Calculated properties

Task: estimate the PET-OMat-S (machine-learned potential) result for D022 VAl$_3$.
Answer: V/N 14.7 Å^3/atom

Task: estimate the revPBE result for GeTiO$_4$ (F$\bar{4}$3m) (biaxial ε$_∥$ = -4.5%, (001) plane).
Answer: theoretical VBM–CBM gap 4.21 eV

As measured, unstrained BiI3 (R-3) has a smallest direct gap of 1.96 eV (single crystal, spectroscopic ellipsometry).
Task: estimate the PBE+D3(BJ) result for BiI$_3$ (P$\bar{3}$) (biaxial ε$_∥$ = +3.6%, (0001) plane).
Answer: theoretical minimum vertical band gap 2.313 eV

Task: estimate the SevenNet-0 (machine-learned potential) result for pyrochlore Lu$_2$Hf$_2$O$_7$.
Answer: V/N 12.7 Å^3/atom

Experimentally, unstrained GeO2 (P42/mnm) has a volume of 9.20 Å³/atom (diffraction).
Task: estimate the PBE result for rutile GeO$_2$ (P4$_2$/mnm) (-1% strain applied along the [001] axis).
Answer: V/N 9.9 Å^3/atom

Q: What does PBE give for Hg (P6/mmm) (+1.6% axial strain along [0001] at fixed cross-section)?
A: The E(ε) − E(0) is 0.449 meV atom⁻¹ and the σ$_{uniaxial}$ (tensile > 0) is 0.317 GPa.

Q: What does PBEsol give for a 2D slab of ordered InTe$_{0.5}$Se$_{0.5}$?
A: The in-plane ⟨Y$_{2D}$⟩ is 46.68 N/m.

Q: What does PET-OMat-S (machine-learned potential) give for In$_7$AlN$_6$Sb$_2$ (Pm)?
A: The ΔE$_f$ is 0.07 eV/atom.

Q: What does SCAN give for K4NiPdAs4 (C2/m) (remark: doubtful: it includes the strain energy of another functional's geometry)?
A: The ΔE$_f$ is -0.58 eV/atom.

Q: What does PBEsol give for In$_3$BP$_4$ (P$\bar{4}$3m)?
A: The lowest zone-centre optic mode frequency (negative when imaginary) is 69.76 cm^-1 and the extraordinary minus ordinary refractive index is 0.000.

Q: What does WC give for ZrTa$_2$C$_3$ (C2/m)?
A: The DOS near E$_F$ (about ±0.4 eV) is 0.286 states/eV per atom.

Task: estimate the vdW-DF-C09 result for Ti$_4$Cr$_2$AlSn (R$\bar{3}$m) (in the Ti$_4$Mo$_2$AlSn lattice).
Answer: theoretical VBM–CBM gap 0.00 eV

Task: estimate the PBE+D3(BJ) result for AlCl3 (C2/m, monoclinic) (-2.4% biaxial strain in the (001) plane).
Answer: hole eff. mass (directional harmonic avg.) 1.566 m₀, E(ε) − E(0) 8.092 meV atom⁻¹ and ⟨σ$_∥$⟩ (tension positive) -2.521 GPa

Task: estimate the MACE-MPA-0 (machine-learned potential) result for SnGe$_2$SiO$_8$ (Cmmm) (-1.5% strain applied along the [100] axis).
Answer: V/N 9.8 Å^3/atom

Q: What does r2SCAN give for LuCoMnO4 (R3m)?
A: The theoretical VBM–CBM gap is 0.00 eV.

Task: estimate the vdW-DF-C09 result for CoNiI4 (C2/m) (+1% biaxial strain in the (100) plane).
Answer: DOS near E$_F$ (about ±0.2 eV) 0.835 states/eV per atom, spin polarization P close to the Fermi level 33.64 % and max. atomic spin moment m$_s$ 1.145 μB

Task: estimate the PBEsol result for ordered GaP$_{0.5}$As$_{0.5}$ (P3m1) (at p = 1.5 GPa).
Answer: relative volume change -1.845 %

Task: estimate the r2SCAN result for Pb$_2$SnTiO$_6$ (P2$_1$/c) (biaxial ε$_∥$ = -1.5%, (001) plane).
Answer: theoretical VBM–CBM gap 1.74 eV

Measurements on InN (F-43m) find a band gap of 0.61 eV (zincblende, direct).
Task: estimate the HSE06 result for InN (F$\bar{4}$3m).
Answer: theoretical minimum vertical band gap 0.328 eV

Task: estimate the MACE-MPA-0 (machine-learned potential) result for Fe$_7$CoNi$_6$ (P4/mmm) (+2.4% strain applied along the [001] axis).
Answer: V/N 11.5 Å^3/atom

In the lab, MgGeO3 (R-3) shows a bulk modulus of 180 GPa (single crystal, high-pressure single-crystal X-ray diffraction).
Q: What does SevenNet-0 (machine-learned potential) give for MgGeO$_3$ ilmenite?
A: The bulk elastic modulus is 169 GPa.

Task: estimate the vdW-DF-cx result for zincblende Si$_{0.5}$Ge$_{0.5}$ (F$\bar{4}$3m).
Answer: G$_{Hill}$ 54.79 GPa, Young's modulus E in the Hill approximation 132.0 GPa, elastic stiffness constant C$_{11}$ 128.3 GPa and elastic stiffness constant C$_{44}$ 67.18 GPa

In experiments on unstrained Mg (P63/mmc), the volume is 23.79 Å³/atom (diffraction).
Task: estimate the MACE-MPA-0 (machine-learned potential) result for hcp Mg (P63/mmc) (-2.4% biaxial strain in the (11-20) plane).
Answer: V/N 22.2 Å^3/atom

Task: estimate the PBEsol result for ZnSiO3 (Ibam).
Answer: longest Si–neighbour distance in the first coordination sphere 1.631 angstrom